Relaxed structures from a DFT study of Te on S's site in CdS (P63mc)

They can include metastable forms and reference structures, such as a clean host or a free molecule. Learned potentials proposed many of the starting structures, and made any amorphous part.

A periodic cell (Cd24S23Te), relaxed in r2SCAN+rVV10:
48
Lattice="8.2872 0 -6.7361 -4.1436 7.1769 -6.7361 4.1436 7.1769 6.7361" pbc="T T T"
Cd 4.167 4.816 -10.092
Cd 1.906 8.284 -10.031
S 4.147 4.78 -7.563
S 2.026 8.345 -7.515
S 6.236 8.343 -7.508
Cd 4.13 9.556 -6.802
Cd 2.06 5.943 -6.736
Cd 6.22 5.945 -6.702
Cd -0.04 9.555 -6.705
Cd 6.221 13.167 -6.703
S 4.152 9.569 -4.252
S 4.1 2.399 -4.231
Te 8.299 2.398 -4.208
S -2.038 5.942 -4.231
S 2.119 5.977 -4.206
S 6.199 6.033 -4.176
S 0.068 9.571 -4.18
S 8.286 9.607 -4.199
S 6.194 13.109 -4.178
Cd 0.047 4.789 -3.426
Cd 4.172 4.766 -3.353
Cd 2.133 8.361 -3.374
Cd 6.212 8.426 -3.375
Cd 4.115 11.926 -3.379
Cd 8.311 4.99 -3.285
Cd -1.89 8.27 -3.285
S 2.089 1.17 -0.897
S -0.011 4.814 -0.9
S 10.316 8.343 -0.896
S 4.128 4.76 -0.823
S 8.278 4.812 -0.772
S 2.064 8.365 -0.841
S 6.2 8.366 -0.84
S 4.129 11.947 -0.844
S -0.02 11.96 -0.828
Cd -0.015 2.384 -0.229
Cd 2.056 5.967 -0.023
Cd 6.18 5.981 0.006
Cd 0.009 9.574 0.01
Cd 4.131 9.559 -0.016
Cd 8.281 9.557 -0.027
Cd 2.059 13.154 -0.026
S 2.111 6.032 2.508
S 6.201 5.961 2.534
S 4.153 9.577 2.513
Cd 2.072 8.411 3.316
Cd 6.206 8.351 3.314
Cd 4.128 4.782 3.378

A periodic cell (Cd24S23Te, charge +2), relaxed in r2SCAN+rVV10:
48
Lattice="8.2872 0 -6.7361 -4.1436 7.1769 -6.7361 4.1436 7.1769 6.7361" pbc="T T T"
Cd 4.118 4.843 -10.093
Cd 1.736 8.255 -9.941
S 4.142 4.763 -7.585
S 2.139 8.369 -7.537
S 6.254 8.356 -7.532
Cd 2.082 5.95 -6.758
Cd 6.203 5.952 -6.772
Cd 0.05 9.536 -6.69
Cd 4.208 9.554 -6.729
Cd 6.28 13.133 -6.731
S 4.152 2.446 -4.263
Te 8.714 2.912 -4.257
S -2.137 5.995 -4.294
S 6.031 6.157 -4.254
S 2.106 5.98 -4.239
S 0.231 9.441 -4.187
S 4.128 9.65 -4.205
S 8.249 9.616 -4.219
S 6.209 13.212 -4.209
Cd -0.013 4.849 -3.582
Cd 2.098 1.237 -3.397
Cd 4.086 12.019 -3.398
Cd 4.107 4.788 -3.327
Cd -1.759 8.239 -3.28
Cd 6.163 8.515 -3.335
Cd 10.367 8.868 -3.254
Cd -0.004 11.777 -3.341
Cd 2.251 8.283 -3.246
Cd 7.82 5.307 -2.878
S -0.095 4.808 -1.05
S 2.16 1.193 -0.888
S 4.146 11.97 -0.866
S 4.15 4.736 -0.808
S 6.228 8.349 -0.826
S 10.379 8.337 -0.84
S -0.007 11.915 -0.84
S 2.103 8.255 -0.715
S 8.233 4.85 -0.545
Cd 0.06 2.424 -0.31
Cd 1.987 5.816 -0.107
Cd 4.153 9.579 -0.082
Cd 8.289 9.559 -0.055
Cd 2.059 13.158 -0.093
Cd 0.049 9.53 -0.014
Cd 6.08 6.033 0.148
S 1.733 5.048 2.417
S 4.19 9.578 2.46
S 6.081 6.007 2.64

A periodic cell (Cd24S23Te, charge +1, atomic moments summing to 0.7 μB), relaxed in r2SCAN+rVV10:
48
Lattice="8.2872 0 -6.7361 -4.1436 7.1769 -6.7361 4.1436 7.1769 6.7361" pbc="T T T"
Cd 4.174 4.806 -10.09
Cd 1.878 8.27 -10.006
S 4.15 4.777 -7.564
S 2.035 8.348 -7.511
S 6.237 8.345 -7.509
Cd 4.14 9.563 -6.789
Cd 2.068 5.936 -6.731
Cd 6.216 5.948 -6.701
Cd -0.038 9.561 -6.71
Cd 6.222 13.167 -6.71
S 4.119 2.406 -4.234
Te 8.299 2.396 -4.213
S -2.036 5.937 -4.235
S 2.111 5.979 -4.206
S 6.195 6.039 -4.179
S 0.048 9.575 -4.185
S 4.144 9.581 -4.246
S 8.287 9.601 -4.2
S 6.208 13.123 -4.183
Cd 0.045 4.779 -3.421
Cd 4.168 4.779 -3.352
Cd 2.122 8.363 -3.373
Cd 6.208 8.43 -3.371
Cd 4.118 11.935 -3.372
Cd -0.006 11.965 -3.355
Cd 8.293 5.002 -3.275
Cd -1.887 8.247 -3.274
S 2.095 1.169 -0.896
S -0.012 4.815 -0.896
S 10.32 8.344 -0.895
S 4.126 4.762 -0.826
S 8.277 4.813 -0.774
S 2.064 8.367 -0.844
S 6.2 8.365 -0.841
S -0.02 11.961 -0.83
S 4.134 11.951 -0.844
Cd -0.009 2.386 -0.246
Cd 2.056 5.971 -0.03
Cd 6.175 5.979 0.003
Cd 0.014 9.576 0.011
Cd 4.133 9.56 -0.02
Cd 8.277 9.555 -0.036
Cd 2.06 13.149 -0.03
S 2.104 6.01 2.505
S 6.208 5.966 2.531
S 4.157 9.565 2.511
Cd 2.069 8.399 3.315
Cd 6.211 8.352 3.317

A periodic cell (Cd24S23Te, charge +2), relaxed in r2SCAN+rVV10 with forces of up to 0.14 eV/Å left:
48
Lattice="8.2872 0 -6.7361 -4.1436 7.1769 -6.7361 4.1436 7.1769 6.7361" pbc="T T T"
Cd 1.725 8.172 -9.805
S 6.163 8.408 -7.712
S 4.165 4.743 -7.549
S 2.148 8.382 -7.392
Cd 6.149 6.059 -6.763
Cd 2.123 5.961 -6.687
Cd 0.082 9.602 -6.659
Cd 4.213 9.671 -6.717
S 6.71 1.465 -6.627
Cd 4.237 2.449 -6.567
Cd 6.262 13.167 -6.56
Te 7.954 2.228 -4.579
S -2.176 5.84 -4.272
S 8.172 9.57 -4.291
S 2.091 6.018 -4.17
S 6.082 6.061 -4.244
S 4.114 9.537 -4.199
S 4.045 2.4 -4.08
S -0.048 9.549 -4.148
S 6.103 13.055 -4.068
Cd -0.013 4.869 -3.523
Cd -2.02 8.176 -3.486
Cd 8.148 4.999 -3.425
Cd 4.107 4.789 -3.31
Cd 2.054 8.39 -3.315
Cd 6.163 8.397 -3.3
Cd 4.052 11.847 -3.259
Cd 8.213 11.901 -3.318
S -0.007 5.036 -0.974
S 2.308 1.084 -0.914
S 8.394 4.864 -0.916
S -0.068 12.016 -0.872
Cd 0.47 2.662 -0.849
S 4.199 4.787 -0.799
S 6.394 8.376 -0.781
S 2.139 8.48 -0.75
S 4.182 11.954 -0.75
Cd 2.141 6.033 -0.114
Cd -0.07 9.604 -0.13
Cd 6.29 5.961 -0.025
Cd 4.313 9.572 0.03
Cd 2.04 13.073 -0.045
S 6.189 5.843 2.494
S 2.023 5.919 2.451
S 4.175 9.554 2.633
Cd 2.014 8.38 2.654
Cd 4.083 4.776 3.348
Cd 6.217 8.187 3.281

A periodic cell (Cd48S47Te), relaxed in r2SCAN+rVV10:
96
Lattice="0 0 13.4722 12.4308 7.1769 0 0 14.3539 0" pbc="T T T"
Cd 10.354 5.988 0
Cd 0.003 9.576 0
Cd 6.225 13.158 0
Cd 10.374 13.165 0.001
Cd 4.141 16.736 -0.001
Te 0.019 2.403 2.528
S 6.221 5.984 2.534
S 2.122 6.05 2.522
S 0.014 9.59 2.535
S 4.157 9.577 2.515
S 8.229 9.577 2.521
S 2.121 13.101 2.522
S 6.241 13.159 2.535
S 10.338 13.231 2.532
S 4.229 16.753 2.531
S 8.3 16.754 2.525
S 10.334 20.28 2.531
Cd 4.15 4.791 3.363
Cd 0.019 5.011 3.442
Cd 10.187 8.278 3.436
Cd 2.092 8.425 3.368
Cd 6.19 8.367 3.366
Cd 4.191 11.941 3.367
Cd 0.016 11.981 3.363
Cd 8.31 11.963 3.363
Cd 2.273 15.445 3.441
Cd 6.272 15.537 3.377
Cd 10.367 15.607 3.378
Cd 8.262 19.118 3.378
S 4.144 4.788 5.898
S 8.276 4.778 5.911
S 2.073 8.384 5.901
S 6.21 8.368 5.9
S 0.007 11.962 5.899
S 4.157 11.959 5.901
S 8.289 11.963 5.898
S 6.229 15.544 5.911
S 10.361 15.569 5.912
S 0.005 4.828 5.964
S 10.322 8.355 5.961
S 2.109 15.528 5.963
Cd -0.001 2.391 6.679
Cd 6.212 5.982 6.742
Cd 0.006 9.575 6.744
Cd 4.147 9.57 6.735
Cd 6.221 13.156 6.744
Cd 10.337 13.181 6.746
Cd 4.174 16.759 6.748
Cd 10.358 20.302 6.745
Cd 2.1 6.003 6.754
Cd 8.257 9.584 6.752
Cd 2.082 13.124 6.754
Cd 8.288 16.748 6.755
S 0 2.392 9.239
S 2.1 5.994 9.282
S 6.221 5.981 9.277
S 0.002 9.569 9.278
S 4.147 9.57 9.268
S 8.267 9.588 9.28
S 2.074 13.129 9.282
S 6.218 13.162 9.278
S 10.339 13.175 9.274
S 8.29 16.747 9.288
S 4.169 16.759 9.276
S 10.362 20.307 9.273
Cd 0 4.801 10.034
Cd 10.347 8.363 10.034
Cd 2.087 15.544 10.034
Cd 4.156 4.787 10.119
Cd 8.285 4.784 10.116
Cd 2.076 8.382 10.106
Cd 6.211 8.37 10.106
Cd 0 11.953 10.12
Cd 4.155 11.957 10.106
Cd 8.285 11.972 10.12
Cd 6.222 15.549 10.116
Cd 10.363 15.557 10.117
S 0 4.828 12.564
S 8.284 4.785 12.649
S 2.071 8.382 12.639
S 6.212 8.367 12.639
S 10.322 8.35 12.564
S 4.157 11.963 12.639
S 2.111 15.534 12.563
S 6.219 15.548 12.648
S 10.362 15.558 12.649
S 4.139 4.777 12.654
S 0 11.97 12.656
S 8.301 11.966 12.655
Cd 12.429 9.569 13.231
Cd 2.066 5.985 13.454
Cd 6.212 5.978 13.471
Cd 4.146 9.571 13.459
Cd 8.288 9.566 13.453
Cd 2.083 13.164 13.453
Cd 8.288 16.748 13.469

A periodic cell (Cd48S47Te, charge +2), relaxed in r2SCAN+rVV10:
96
Lattice="0 0 13.4722 12.4308 7.1769 0 0 14.3539 0" pbc="T T T"
Te 0.426 2.941 2.448
S 1.707 5.086 2.439
S 6.087 6.03 2.536
S 10.348 6.035 2.486
S 4.154 9.587 2.474
S 8.239 9.613 2.487
S 2.022 13.147 2.518
S 6.177 13.166 2.505
S 10.147 13.35 2.458
S 4.327 16.634 2.458
S 12.394 16.779 2.504
S 8.276 16.877 2.487
Cd 4.163 4.607 3.341
Cd 8.208 4.887 3.332
Cd 4.126 11.991 3.337
Cd 6.179 8.408 3.406
Cd 8.204 11.982 3.373
Cd 2.365 15.444 3.438
Cd 6.375 15.512 3.403
Cd 10.28 15.717 3.396
Cd 12.371 19.174 3.392
Cd 9.98 8.239 3.539
Cd 2.061 8.88 3.541
Cd 11.914 12.512 3.878
S 4.163 4.762 5.853
S 8.304 4.824 5.861
S 2.091 8.359 5.935
S 6.241 8.384 5.921
S 0.004 11.936 5.908
S 4.142 11.925 5.867
S 8.295 11.947 5.89
S 2.146 15.523 5.933
S 6.28 15.531 5.916
S 10.386 15.568 5.907
S 10.399 8.383 5.953
S 12.384 12.038 6.203
Cd 0.084 2.367 6.718
Cd 6.223 5.978 6.719
Cd 2.088 13.114 6.735
Cd 6.201 13.127 6.717
Cd 4.223 16.74 6.745
Cd 8.318 16.799 6.728
Cd 2.171 5.968 6.772
Cd 0.013 9.563 6.805
Cd 4.178 9.57 6.794
Cd 8.299 9.583 6.785
Cd 10.376 20.308 6.766
Cd 10.201 13.251 6.886
S 6.206 5.977 9.246
S 6.203 13.134 9.242
S 0.028 2.367 9.251
S 2.125 5.985 9.286
S 0.041 9.549 9.32
S 4.137 9.557 9.312
S 8.302 9.563 9.297
S 2.072 13.126 9.252
S 4.192 16.751 9.26
S 8.309 16.781 9.251
S 10.365 20.325 9.283
S 10.287 13.202 9.366
Cd 12.421 11.982 9.903
Cd 2.13 15.522 10.013
Cd 6.265 15.527 10.039
Cd 4.174 4.764 10.128
Cd 8.27 4.806 10.098
Cd 6.223 8.355 10.081
Cd 10.378 8.364 10.08
Cd 8.235 11.943 10.136
Cd 0.007 11.956 10.099
Cd 4.142 11.961 10.103
Cd 10.358 15.61 10.131
Cd 2.092 8.344 10.183
S 12.348 12.011 12.447
S 8.255 4.812 12.632
S 6.22 8.365 12.618
S 10.373 8.366 12.629
S 0.003 11.956 12.635
S 4.121 11.96 12.635
S 2.125 15.522 12.553
S 6.261 15.522 12.572
S 4.141 4.754 12.664
S 2.076 8.282 12.736
S 8.257 11.95 12.661
S 10.357 15.588 12.656
Cd 0.047 2.433 13.116
Cd 1.998 5.847 13.369
Cd 0.019 9.568 13.421
Cd 4.152 9.566 13.389
Cd 8.292 9.554 13.404
Cd 2.059 13.167 13.448
Cd 6.189 13.161 13.444
Cd 10.332 13.178 13.374
Cd 4.195 16.691 13.394
Cd 8.27 16.77 13.427
Cd 10.352 20.317 13.399
Cd 6.192 5.995 13.47

A periodic cell (Cd48S47Te, charge +1, atomic moments summing to 0.7 μB), relaxed in r2SCAN+rVV10:
96
Lattice="0 0 13.4722 12.4308 7.1769 0 0 14.3539 0" pbc="T T T"
Te 0.002 2.394 2.522
S 2.12 6.047 2.515
S 6.221 5.985 2.528
S 0.013 9.582 2.529
S 4.155 9.579 2.508
S 8.236 9.586 2.515
S 2.108 13.115 2.512
S 6.23 13.163 2.528
S 10.343 13.213 2.524
S 8.298 16.749 2.519
S 4.22 16.753 2.524
S 10.339 20.28 2.525
Cd 4.152 4.794 3.363
Cd 10.18 8.272 3.446
Cd 2.094 8.419 3.366
Cd 6.194 8.371 3.361
Cd 4.186 11.942 3.366
Cd 0.013 11.969 3.365
Cd 8.297 11.97 3.366
Cd 6.266 15.542 3.376
Cd 10.366 15.603 3.377
Cd 8.264 19.119 3.373
Cd 0.025 5.017 3.451
Cd 2.28 15.445 3.453
S 4.146 4.79 5.895
S 8.278 4.781 5.904
S 2.073 8.381 5.896
S 6.212 8.37 5.892
S 0.006 11.961 5.896
S 4.155 11.958 5.895
S 8.286 11.964 5.897
S 6.225 15.546 5.906
S 10.36 15.569 5.906
S 0.001 4.828 5.964
S 10.324 8.357 5.964
S 2.108 15.527 5.963
Cd 0 2.393 6.69
Cd 4.176 2.411 6.748
Cd 6.215 5.985 6.74
Cd 0.007 9.572 6.742
Cd 4.147 9.567 6.731
Cd 6.218 13.158 6.741
Cd 10.329 13.185 6.75
Cd 10.358 20.3 6.748
Cd 2.101 6.003 6.754
Cd 8.255 9.585 6.755
Cd 2.08 13.118 6.756
Cd 8.285 16.752 6.751
S 0.002 2.394 9.243
S 4.169 2.405 9.273
S 2.098 5.993 9.279
S 6.221 5.982 9.272
S 0.003 9.567 9.274
S 4.147 9.569 9.263
S 8.267 9.589 9.28
S 2.075 13.13 9.281
S 6.217 13.164 9.274
S 10.339 13.176 9.274
S 8.29 16.748 9.283
S 10.363 20.306 9.273
Cd 0.001 4.805 10.033
Cd 10.345 8.362 10.028
Cd 2.09 15.544 10.032
Cd 4.157 4.789 10.112
Cd 8.285 4.785 10.111
Cd 2.077 8.382 10.101
Cd 6.211 8.37 10.1
Cd 0.001 11.952 10.114
Cd 4.157 11.956 10.099
Cd 8.283 11.973 10.114
Cd 6.223 15.55 10.111
Cd 10.363 15.561 10.111
S 4.14 4.779 12.648
S 8.284 4.787 12.645
S 10.321 8.35 12.558
S 2.07 8.38 12.635
S 6.214 8.368 12.634
S 4.157 11.959 12.634
S 12.428 12.005 12.566
S 2.108 15.533 12.566
S 6.218 15.549 12.645
S 10.361 15.561 12.645
S 8.297 11.966 12.651
S 12.429 19.145 12.65
Cd 12.425 9.568 13.219
Cd 2.068 5.985 13.445
Cd 4.146 9.567 13.45
Cd 8.288 9.566 13.442
Cd 2.082 13.158 13.436
Cd 6.212 5.979 13.464
Cd 10.354 5.987 13.463
Cd 0.003 9.574 13.464
Cd 6.222 13.159 13.463
Cd 10.368 13.168 13.459
Cd 4.143 16.74 13.461
Cd 8.286 16.751 13.461

A periodic cell (Cd24S23Te, charge +2), relaxed in HSE06 with forces of up to 0.22 eV/Å left:
48
Lattice="8.2872 0 -6.7361 -4.1436 7.1769 -6.7361 4.1436 7.1769 6.7361" pbc="T T T"
Cd 4.126 4.846 -10.096
Cd 1.731 8.252 -9.94
S 4.149 4.762 -7.589
S 2.135 8.368 -7.54
S 6.255 8.355 -7.539
Cd 2.089 5.95 -6.757
Cd 6.206 5.952 -6.767
Cd 0.05 9.536 -6.691
Cd 4.206 9.553 -6.731
Cd 6.278 13.14 -6.729
S 4.145 2.441 -4.256
Te 8.779 2.925 -4.303
S -2.124 5.995 -4.294
S 2.095 5.981 -4.236
S 6.037 6.145 -4.239
S 0.195 9.449 -4.189
S 4.127 9.648 -4.2
S 8.256 9.619 -4.215
S 6.209 13.209 -4.204
Cd -0.014 4.844 -3.563
Cd 2.089 1.238 -3.388
Cd 4.082 12.02 -3.394
Cd 4.097 4.787 -3.326
Cd -1.771 8.238 -3.285
Cd 2.227 8.293 -3.261
Cd 6.165 8.516 -3.34
Cd 10.369 8.872 -3.257
Cd -0.006 11.773 -3.331
Cd 7.834 5.3 -2.887
S -0.093 4.798 -1.032
S 2.154 1.199 -0.879
S 10.385 8.347 -0.85
S 4.149 11.969 -0.859
S 4.143 4.737 -0.805
S 6.231 8.352 -0.828
S -0.008 11.915 -0.831
S 2.105 8.252 -0.728
S 8.23 4.854 -0.557
Cd 0.063 2.422 -0.309
Cd 1.984 5.814 -0.113
Cd 4.154 9.578 -0.077
Cd 8.294 9.561 -0.051
Cd 2.061 13.161 -0.093
Cd 0.05 9.527 -0.014
Cd 6.076 6.033 0.15
S 1.736 5.03 2.409
S 4.185 9.584 2.467
S 6.076 6.007 2.641

A periodic cell (Cd24S23Te, charge +1, net moment 1 μB), relaxed in HSE06:
48
Lattice="8.2872 0 -6.7361 -4.1436 7.1769 -6.7361 4.1436 7.1769 6.7361" pbc="T T T"
Cd 4.177 4.795 -10.086
Cd 1.841 8.247 -9.98
S 4.151 4.78 -7.562
S 6.237 8.348 -7.504
S 2.044 8.353 -7.503
Cd 4.149 9.566 -6.774
Cd 2.072 5.935 -6.728
Cd 6.216 5.95 -6.703
Cd 6.226 13.164 -6.72
S 4.131 2.409 -4.237
Te 8.307 2.4 -4.227
S -2.039 5.926 -4.239
S 2.103 5.981 -4.205
S 6.184 6.043 -4.182
S 0.03 9.579 -4.188
S 4.138 9.585 -4.235
S 8.285 9.595 -4.201
S 6.219 13.13 -4.19
Cd 0.043 4.772 -3.421
Cd 4.16 4.788 -3.351
Cd 2.111 8.364 -3.372
Cd 6.205 8.433 -3.37
Cd 4.122 11.939 -3.37
Cd 0 11.969 -3.352
Cd 8.275 5.033 -3.262
Cd -1.867 8.217 -3.258
S 2.103 1.17 -0.896
S -0.01 4.818 -0.894
S 10.32 8.343 -0.897
S 4.13 4.766 -0.826
S 8.277 4.81 -0.769
S 2.066 8.371 -0.844
S 6.201 8.366 -0.84
S -0.015 11.96 -0.83
S 4.14 11.953 -0.845
Cd -0.007 2.387 -0.283
Cd 4.109 2.392 0.022
Cd 2.059 5.976 -0.036
Cd 6.176 5.983 0.002
Cd 0.017 9.577 0.012
Cd 4.135 9.562 -0.022
Cd 8.275 9.557 -0.045
Cd 2.065 13.146 -0.034
S 2.098 5.992 2.503
S 6.213 5.968 2.53
S 4.156 9.557 2.511
Cd 2.064 8.39 3.31
Cd 6.212 8.354 3.315

A periodic cell (Cd24S23Te), relaxed in HSE06:
48
Lattice="8.2872 0 -6.7361 -4.1436 7.1769 -6.7361 4.1436 7.1769 6.7361" pbc="T T T"
Cd 4.167 4.816 -10.092
Cd 1.906 8.284 -10.031
S 4.147 4.78 -7.563
S 2.026 8.345 -7.515
S 6.236 8.343 -7.508
Cd 4.13 9.556 -6.802
Cd 2.06 5.943 -6.736
Cd 6.22 5.945 -6.702
Cd -0.04 9.555 -6.705
Cd 6.221 13.167 -6.703
S 4.152 9.569 -4.252
S 4.1 2.399 -4.231
Te 8.299 2.398 -4.208
S -2.038 5.942 -4.231
S 2.119 5.977 -4.206
S 6.199 6.033 -4.176
S 0.068 9.571 -4.18
S 8.286 9.607 -4.199
S 6.194 13.109 -4.178
Cd 0.047 4.789 -3.426
Cd 4.172 4.766 -3.353
Cd 2.133 8.361 -3.374
Cd 6.212 8.426 -3.375
Cd 4.115 11.926 -3.379
Cd 8.311 4.99 -3.285
Cd -1.89 8.27 -3.285
S 2.089 1.17 -0.897
S -0.011 4.814 -0.9
S 10.316 8.343 -0.896
S 4.128 4.76 -0.823
S 8.278 4.812 -0.772
S 2.064 8.365 -0.841
S 6.2 8.366 -0.84
S 4.129 11.947 -0.844
S -0.02 11.96 -0.828
Cd -0.015 2.384 -0.229
Cd 2.056 5.967 -0.023
Cd 6.18 5.981 0.006
Cd 0.009 9.574 0.01
Cd 4.131 9.559 -0.016
Cd 8.281 9.557 -0.027
Cd 2.059 13.154 -0.026
S 2.111 6.032 2.508
S 6.201 5.961 2.534
S 4.153 9.577 2.513
Cd 2.072 8.411 3.316
Cd 6.206 8.351 3.314
Cd 4.128 4.782 3.378

A periodic cell (Cd24S23Te, charge +1, net moment 1 μB), relaxed in HSE06:
48
Lattice="8.2872 0 -6.7361 -4.1436 7.1769 -6.7361 4.1436 7.1769 6.7361" pbc="T T T"
Cd 4.19 4.792 -10.081
Cd 1.788 8.227 -9.961
S 4.155 4.782 -7.56
S 6.24 8.34 -7.508
S 2.055 8.366 -7.507
Cd 4.165 9.571 -6.781
Cd 2.079 5.945 -6.724
Cd 6.224 5.942 -6.697
Cd 6.234 13.167 -6.728
S 4.147 2.424 -4.246
Te 8.313 2.394 -4.236
S -2.036 5.924 -4.245
S 2.099 5.99 -4.2
S 6.184 6.047 -4.177
S 0.01 9.574 -4.185
S 4.13 9.589 -4.243
S 8.279 9.593 -4.198
S 6.242 13.146 -4.193
Cd 0.043 4.765 -3.429
Cd 2.1 8.377 -3.371
Cd 6.193 8.439 -3.369
Cd 4.139 11.943 -3.379
Cd 0 11.966 -3.353
Cd 4.157 4.802 -3.346
Cd -1.882 8.205 -3.258
Cd 8.256 5.019 -3.25
S 2.111 1.175 -0.905
S -0.011 4.807 -0.899
S 10.322 8.336 -0.916
S 4.133 4.768 -0.824
S 8.28 4.815 -0.764
S 2.064 8.369 -0.839
S 6.203 8.368 -0.836
S -0.008 11.961 -0.831
S 4.153 11.963 -0.849
Cd -0.012 2.373 -0.304
Cd 8.285 9.555 -0.06
Cd 4.112 2.397 0.028
Cd 2.055 5.971 -0.038
Cd 6.177 5.987 0.012
Cd 0.014 9.577 0.013
Cd 4.134 9.57 -0.022
Cd 2.071 13.154 -0.042
S 2.079 5.962 2.503
S 6.217 5.967 2.54
S 4.152 9.547 2.514
Cd 2.057 8.367 3.288
Cd 6.223 8.36 3.303

A periodic cell (Cd24S23Te, charge +2), relaxed in DD-RSH-CAM:
48
Lattice="8.2872 0 -6.7361 -4.1436 7.1769 -6.7361 4.1436 7.1769 6.7361" pbc="T T T"
Cd 4.121 4.84 -10.097
Cd 1.737 8.26 -9.941
S 4.148 4.761 -7.588
S 2.138 8.369 -7.537
S 6.254 8.353 -7.533
Cd 2.09 5.951 -6.758
Cd 6.204 5.951 -6.765
Cd 0.054 9.535 -6.69
Cd 4.206 9.553 -6.729
Cd 6.274 13.136 -6.721
S 4.147 2.444 -4.259
Te 8.762 2.93 -4.288
S -2.13 5.991 -4.294
S 2.097 5.983 -4.238
S 6.033 6.147 -4.24
S 0.208 9.447 -4.186
S 8.25 9.613 -4.217
S 4.123 9.652 -4.203
S 6.209 13.212 -4.2
Cd -0.014 4.843 -3.572
Cd 2.093 1.24 -3.394
Cd 4.083 12.022 -3.397
Cd 4.096 4.788 -3.327
Cd -1.765 8.232 -3.279
Cd 2.234 8.292 -3.258
Cd 6.156 8.517 -3.342
Cd 10.365 8.858 -3.263
Cd -0.003 11.772 -3.326
Cd 7.833 5.309 -2.88
S -0.096 4.804 -1.041
S 2.16 1.194 -0.887
S 10.382 8.338 -0.851
S 4.152 11.969 -0.862
S 4.147 4.736 -0.805
S 6.234 8.348 -0.83
S -0.01 11.917 -0.827
S 2.107 8.257 -0.724
S 8.228 4.853 -0.548
Cd 0.061 2.42 -0.322
Cd 1.986 5.818 -0.123
Cd 4.16 9.578 -0.081
Cd 8.294 9.56 -0.053
Cd 2.064 13.158 -0.095
Cd 0.049 9.527 -0.014
Cd 6.076 6.034 0.156
S 1.732 5.045 2.412
S 4.184 9.58 2.463
S 6.075 6.008 2.646

A periodic cell (Cd24S23Te), relaxed in DD-RSH-CAM:
48
Lattice="8.2872 0 -6.7361 -4.1436 7.1769 -6.7361 4.1436 7.1769 6.7361" pbc="T T T"
Cd 4.167 4.816 -10.092
Cd 1.906 8.284 -10.031
S 4.147 4.78 -7.563
S 2.026 8.345 -7.515
S 6.236 8.343 -7.508
Cd 4.13 9.556 -6.802
Cd 2.06 5.943 -6.736
Cd 6.22 5.945 -6.702
Cd -0.04 9.555 -6.705
Cd 6.221 13.167 -6.703
S 4.152 9.569 -4.252
S 4.1 2.399 -4.231
Te 8.299 2.398 -4.208
S -2.038 5.942 -4.231
S 2.119 5.977 -4.206
S 6.199 6.033 -4.176
S 0.068 9.571 -4.18
S 8.286 9.607 -4.199
S 6.194 13.109 -4.178
Cd 0.047 4.789 -3.426
Cd 4.172 4.766 -3.353
Cd 2.133 8.361 -3.374
Cd 6.212 8.426 -3.375
Cd 4.115 11.926 -3.379
Cd 8.311 4.99 -3.285
Cd -1.89 8.27 -3.285
S 2.089 1.17 -0.897
S -0.011 4.814 -0.9
S 10.316 8.343 -0.896
S 4.128 4.76 -0.823
S 8.278 4.812 -0.772
S 2.064 8.365 -0.841
S 6.2 8.366 -0.84
S 4.129 11.947 -0.844
S -0.02 11.96 -0.828
Cd -0.015 2.384 -0.229
Cd 2.056 5.967 -0.023
Cd 6.18 5.981 0.006
Cd 0.009 9.574 0.01
Cd 4.131 9.559 -0.016
Cd 8.281 9.557 -0.027
Cd 2.059 13.154 -0.026
S 2.111 6.032 2.508
S 6.201 5.961 2.534
S 4.153 9.577 2.513
Cd 2.072 8.411 3.316
Cd 6.206 8.351 3.314
Cd 4.128 4.782 3.378

A periodic cell (Cd24S23Te, charge +1, net moment 1 μB), relaxed in DD-RSH-CAM:
48
Lattice="8.2872 0 -6.7361 -4.1436 7.1769 -6.7361 4.1436 7.1769 6.7361" pbc="T T T"
Cd 4.191 4.79 -10.081
Cd 1.769 8.216 -9.95
S 4.154 4.783 -7.56
S 6.241 8.34 -7.502
S 2.058 8.367 -7.501
Cd 4.167 9.572 -6.777
Cd 2.079 5.945 -6.723
Cd 6.223 5.941 -6.697
Cd 6.235 13.166 -6.728
S 4.148 2.427 -4.249
Te 8.325 2.401 -4.246
S -2.036 5.918 -4.248
S 2.098 5.992 -4.2
S 6.179 6.051 -4.178
S 0.007 9.574 -4.184
S 4.129 9.589 -4.242
S 8.279 9.591 -4.197
S 6.245 13.144 -4.193
Cd 0.045 4.764 -3.43
Cd 2.098 8.379 -3.371
Cd 6.191 8.441 -3.369
Cd 4.14 11.943 -3.38
Cd 0.001 11.967 -3.353
Cd 4.155 4.803 -3.346
Cd 8.251 5.039 -3.239
Cd -1.867 8.191 -3.249
S 2.114 1.174 -0.906
S -0.011 4.81 -0.899
S 10.317 8.333 -0.919
S 4.133 4.768 -0.824
S 8.28 4.815 -0.757
S 2.064 8.37 -0.839
S 6.201 8.368 -0.836
S -0.008 11.96 -0.831
S 4.154 11.962 -0.85
Cd -0.014 2.371 -0.332
Cd 8.283 9.556 -0.063
Cd 4.113 2.398 0.028
Cd 2.057 5.972 -0.04
Cd 6.176 5.988 0.014
Cd 0.016 9.578 0.014
Cd 4.134 9.571 -0.021
Cd 2.072 13.152 -0.045
S 2.077 5.958 2.502
S 6.219 5.968 2.541
S 4.152 9.547 2.516
Cd 2.057 8.364 3.285
Cd 6.224 8.361 3.3
